We ran r2SCAN on monoclinic K$_{4}$NiO$_{4}$ in C2/m and found that its atomic volume is 17.5 Å³/atom.
We ran PET-MAD-S 1.6 (machine-learned potential) on tetragonal BaCdAsF in P4/nmm (uniaxially strained by +0.75% along [001]) and found that its atomic volume is 23.5 Å³/atom.
We ran PBEsol+DMFT on tetragonal Zr$_{2}$FeRh in P4/mmm and found that its calculated bandgap energy is 0.00 eV.
When Ag2ReCl6 in Fm-3m is calculated with MACE-MPA-0 (machine-learned potential), the wavenumber of the lowest-lying optical phonon at the Brillouin zone centre (negative if imaginary) is -113.7 1/cm.
We ran PET-MAD-S 1.6+D3(BJ) (machine-learned potential) on PbCl2-type calcium fluoride and found that its atomic volume is 12.1 Å³/atom. As measured, CaF2 (Fm-3m) has a volume of 13.59 Å³/atom (298 K, diffraction).
When hexagonal VNiGa in P6$_{3}$/mmc is calculated with LDA, the E$_{form}$ is -0.32 eV per atom.
We ran SevenNet-0 (machine-learned potential) on Ba2AlBiO6 in Fm-3m (remark: without LO-TO splitting) and found that its maximum zone-center phonon frequency (no LO-TO splitting) is 565 1/cm.
When trigonal Cd$_{2}$Hg$_{2}$SeTe$_{3}$ in P3m1 is calculated with WC (remark: doubtful: it includes the strain energy of another functional's geometry), the E$_{form}$ is -0.25 eV per atom.
We ran PBEsol on cubic Fe$_{3}$In in Pm$\bar{3}$n (constrained to the Fe$_{3}$Cd lattice) and found that its near-Fermi-level density of states (DOS, window half-width ≈ 0.2 eV) is 0.567 states/eV per atom, its spin polarization P close to the Fermi level is -23.93 % and its largest on-site spin moment is 2.383 μ_B.
When tetragonal Fe$_{2}$NiAl$_{3}$ in P4/mmm is calculated with r2SCAN, the a-axis lattice constant is 2.869 Å, the cell parameter along the c axis is 8.429 Å, the crystal density is 6.017 g/cm^3 and the ⟨d$_{NN}$⟩ is 2.455 Å.
We ran r²SCAN+D3(BJ) on trigonal Ge$_{4}$SSe$_{6}$Te in P3m1 and found that its C$_{33}$ is 33.63 GPa, its C$_{44}$ is 7.97 GPa and its Poisson's ratio (Voigt–Reuss–Hill average) is 0.279.
We ran r2SCAN on orthorhombic Mg$_{2}$Hg$_{2}$S$_{3}$Se in Cmm2 and found that its calculated E$_{g}$ (direct) is 1.367 eV.
When KAsO3 in Immm is calculated with mBEEF, the calculated E$_{g}$ (direct) is 3.886 eV.
We ran HSE06 on monoclinic CaCoF$_{5}$ in C2/m ((001)-plane biaxial strain: -1%) and found that its net spin moment is 0.00 μB per atom.
We ran LDA on trigonal Pb$_{3}$Zn$_{3}$SeTe$_{5}$ in P3m1 and found that its atomic volume is 33.6 Å³/atom.
When triclinic CoIrSb$_{2}$O$_{8}$ in P$\bar{1}$ ((010)-plane biaxial strain: -1.5%) is calculated with r2SCAN, the atomic volume is 11.0 Å³/atom.
When C18H8N4O2 in P21/c (at 4 GPa) is calculated with LAK, the calculated bandgap energy is 1.29 eV.
We ran CHGNet 0.3.0 (machine-learned potential) on tetragonal CdMnOS in P4/nmm (remark: not the ground state; without LO-TO splitting) and found that its maximum zone-center phonon frequency (no LO-TO splitting) is 462 1/cm.
We ran r²SCAN+D3(BJ) on Ta2ZrS2Se4 in P3m1 and found that its calculated bandgap energy is 0.00 eV.
We ran PBEsol on orthorhombic Cs$_{2}$PbTe$_{2}$ in Ibam ((001)-plane biaxial strain: -1.2%) (remark: doubtful) and found that its hole effective mass (harmonic mean over directions) is 0.861 m0.
When tetragonal CuCo$_{3}$Al$_{2}$ in P4/mmm is calculated with PBEsol, the E$_{form}$ is -0.30 eV per atom.
We ran HSE06 on orthorhombic Hf$_{3}$NbCN$_{3}$ in Amm2 ((001)-plane biaxial strain: -1%) and found that its near-Fermi-level density of states (DOS, window half-width ≈ 0.2 eV) is 0.244 states/eV per atom, its strain energy is 5.076 meV atom⁻¹ and its mean in-plane stress σ$_{∥}$ (positive = tensile) is -7.305 GPa.
We ran PBEsol on tetragonal Rb$_{2}$Sc$_{2}$P$_{2}$S in I4/mmm and found that its near-Fermi-level density of states (DOS, window half-width ≈ 0.2 eV) is 0.336 states/eV per atom.
When orthorhombic CoPt$_{2}$Cu$_{3}$ in Pmmm is calculated with LDA, the near-Fermi-level density of states (DOS, window half-width ≈ 0.2 eV) is 0.747 states/eV per atom, the spin polarization P close to the Fermi level is -46.28 % and the largest on-site spin moment is 1.775 μ_B.
When tetragonal Zn$_{2}$Hg$_{3}$Te$_{5}$ in I$\bar{4}$m2 is calculated with Stillinger-Weber (force field) (remark: without LO-TO splitting), the maximum zone-center phonon frequency (no LO-TO splitting) is 259 1/cm.
When tetragonal W$_{6}$PtRh in P4/mmm is calculated with r2SCAN, the near-Fermi-level density of states (DOS, window half-width ≈ 0.2 eV) is 0.842 states/eV per atom.
When monoclinic Hf$_{2}$ZrSe$_{4}$Te$_{2}$ in Cm is calculated with HSE06+D3(BJ), the calculated bandgap energy is 0.39 eV.
We ran r²SCAN+SOC on trigonal Ti$_{4}$W$_{5}$ in P$\bar{3}$m1 ((10$\bar{1}$0)-plane biaxial strain: +2%) and found that its near-Fermi-level density of states (DOS, window half-width ≈ 0.2 eV) is 1.301 states/eV per atom, its strain energy is 10.83 meV atom⁻¹ and its mean in-plane stress σ$_{∥}$ (positive = tensile) is 4.861 GPa.
When orthorhombic CH$_{3}$SiNO in Pnma ((001)-plane biaxial strain: -1%) is calculated with rVV10, the atomic volume is 12.0 Å³/atom.
We ran r2SCAN on high-temperature V3O5 in C2/c (at 2.5 GPa) and found that its net spin moment is 0.62 μB per atom.
When L12 PtNi3 in Pm-3m (+3% uniaxial strain along [110]) is calculated with r2SCAN, the calculated bandgap energy is 0.00 eV.
When cubic LiYbRhSb in F$\bar{4}$3m is calculated with LDA, the near-Fermi-level density of states (DOS, window half-width ≈ 0.2 eV) is 4.228 states/eV per atom, the average Fermi velocity is 0.571 10⁵ m/s and the largest on-site spin moment is 0.000 μ_B.